First-principles data

compound	symmetry	case	theory	average volume per atom [A^3/atom]	experimental value
Al2BiO8Sb	Cmmm	-	BLYP	11.8	-
AgSnY2	Fm-3m	-	LDA	23.4	-
LaAu2InO4	P-3m1	-	r2SCAN+D3(BJ)-ATM	17.1	-
V2Ir3Si	P4/mmm	-	r2SCAN	13.4	-
MoO6TiV2	R3	-2.4% biaxial strain in the (11-20) plane	PET-OMat-S (machine-learned potential)	11.0	-
face-centered cubic palladium	-	-	AM05	14.5	volume = 14.75 Å³/atom (diffraction)
TaRuIrCo	Pmmm	-	r2SCAN	13.8	-
Sc2Co3Ga	R-3m	at 10 GPa	HSE06	13.1	-
Cu2ZnSnSe3S	Cm	-	r2SCAN0	22.2	-
CuRhSi2Ti	I-4m2	-	revTPSS	13.8	-
Ba2IP	P-3m1	-	vdW-DF-cx	38.6	-
PbGe2Br6	C2/m	-	r2SCAN+rVV10	31.4	-
beta-HgS	F-43m	-	PBEsol	25.5	volume = 25.05 Å³/atom (diffraction)
CdF6SrZn	P312	+2% biaxial strain in the (0001) plane	AM05	15.7	-
Al2As5GaIn2	I-4m2	-	PBEsol	24.8	-
CuRu2W	Cmcm	-	r2SCAN+SOC	13.6	-